Calculated properties

## gamma-Ni₂SiO₄
DFT-PBEsol results
lattice parameter a: 8.021 angstrom
ρ_calc: 5.391 g/cm^3
mean distance to the closest neighbouring atom: 1.775 angstrom
minimum distance from Si to its nearest neighbors: 1.666 angstrom
first-shell Si bond distance (max.): 1.666 angstrom
lab value: a = 8.043 Å (γ (spinel), 296 K, X-ray diffraction), density = 5.351 g/cm³ (spinel, single crystal, 298 K)

## MgBa₂B₆O₁₂ (R3̄), external pressure of 3 GPa
DFT-PBE results
lattice parameter a: 7.081 angstrom
c lattice constant: 16.59 angstrom
ρ_calc: 3.842 g/cm^3
mean distance to the closest neighbouring atom: 1.524 angstrom
minimum distance from O to its nearest neighbors: 1.327 angstrom
first-shell O bond distance (max.): 1.416 angstrom
lab value: MgBa2B6O12 (R-3) at ambient pressure: a = 7.094, c = 16.721 Å (single crystal, single-crystal X-ray diffraction)

## TaZrTe₄ (P3̄m1)
rev-vdW-DF2 results
lattice parameter a: 3.798 angstrom
c lattice constant: 13.48 angstrom
ρ_calc: 7.719 g/cm^3
mean distance to the closest neighbouring atom: 2.852 angstrom
minimum distance from Zr to its nearest neighbors: 2.884 angstrom
first-shell Zr bond distance (max.): 2.884 angstrom

## TlLuAsCl, freestanding sheet
DFT-PBEsol results
lattice parameter a: 3.973 angstrom
mean distance to the closest neighbouring atom: 2.794 angstrom
vertical height h between the lowest and highest atoms: 4.887 angstrom